Calculated properties

At the r²SCAN level, LiSrGaN₂ (P2/m) shows a volume per atom of 12.9 Å³ per atom. In experiments on LiSrGaN2 (C2/m), the volume is 13.00 Å³/atom (diffraction).
According to GGA-PBE, RbCuF₄ (I4/mcm) has a volume per atom of 18.9 Å³ per atom.
According to GGA-PBE, BaNiS₂ (P4/nmm) has a volume per atom of 21.8 Å³ per atom. Measurements on BaNiS2 (P4/nmm) find a volume of 21.82 Å³/atom (diffraction).
According to r²SCAN, V₂SbAsO₆ (R3) has a volume per atom of 14.6 Å³ per atom.